Calculations on the tetragonal ordered Hf₀.₅Ti₀.₅O₂(110) surface (space group I4₁md) (9.4 Å thick layer) with SCAN yield a theoretical smallest direct gap of 3.348 eV.
Calculations on a nanosheet of monoclinic ordered In₀.₇₅Ga₀.₂₅Se₀.₇₅S₀.₂₅ (space group Cm) (1 monolayer) with HSE06@PBE yield a theoretical smallest direct gap of 2.368 eV.
Calculations on the monoclinic S₂Zr(001) surface (space group P2₁/c) (15.6 Å thick layer) with HSE06@PBE yield a theoretical smallest direct gap of 2.094 eV.
Calculations on the zinc-blende CdS(110) surface (6.2 Å thick layer) with DFT (PBE) yield a theoretical smallest direct gap of 1.738 eV. In experiments on bulk CdS (sphalerite, F-43m), the band gap is 2.42 eV (298 K).
Calculations on a nanosheet of orthorhombic GeS (3L) with DFT-LDA yield a theoretical smallest direct gap of 1.301 eV. Experiment gives bulk GeS (Pnma) a smallest direct gap of 1.59 eV (single crystal, 295 K, photoreflectance).
Calculations on the (001) surface of ZrO2 (space group Pnma) (14.5 Å film) with r2SCAN meta-GGA yield a theoretical smallest direct gap of 4.443 eV. As measured, bulk ZrO2 (monoclinic, P21/c) has a smallest direct gap of 5.3 eV (electron energy loss spectroscopy).
With PBE+D2, we obtain for ScInN2 (space group P4/mmm) a theoretical smallest direct gap of 0.991 eV.
Calculations on rhombohedral AlGaO₃ (space group R3c) with DFT (PBE) yield a theoretical smallest direct gap of 3.736 eV. In experiments on AlGaO3 (alloy, R-3c), the band gap is 6.45 eV (film, XPS energy-loss onset).
With MS2, we obtain for the orthorhombic ordered InSe₀.₅S₀.₅(100) surface (space group Pmn2₁) (8.1 Å thick layer) a theoretical smallest direct gap of 1.440 eV.
With r2SCAN meta-GGA, we obtain for the orthorhombic Mg₃SSeTe(100) surface (space group Imm2) (10.7 Å thick layer) a theoretical smallest direct gap of 2.647 eV.
With HSE06@PBE, we obtain for the K2NiF4-type Ba₂O₄Sn(001) surface (6.6 Å thick layer) a theoretical smallest direct gap of 3.945 eV.
Calculations on the (11-20) surface of SrAgAs (space group P63/mmc) (4.4 Å film) with revPBE+D3(BJ) yield a theoretical smallest direct gap of 0.747 eV.
With PBE+D3(BJ), we obtain for beta-ClCs a theoretical smallest direct gap of 5.085 eV. As measured, ClCs (ClCs type, Pm-3m) has a band gap of 8.3 eV (mostly low-temperature values).
With HSE03, we obtain for a nanosheet of orthorhombic ordered WS₁.₅Se₀.₅ (space group Pmn2₁) (2L) a theoretical smallest direct gap of 1.802 eV.
Calculations on a nanosheet of 3R-MoSe₂ (4L) with DFT-LDA yield a theoretical smallest direct gap of 1.232 eV. As measured, bulk MoSe2 (P63/mmc) has a smallest direct gap of 1.42 eV (bulk).
Calculations on a nanosheet of monoclinic ordered InTe₀.₅Se₀.₅ (space group Cm) (1 monolayer) with PBE+D3(BJ) yield a theoretical smallest direct gap of 1.511 eV.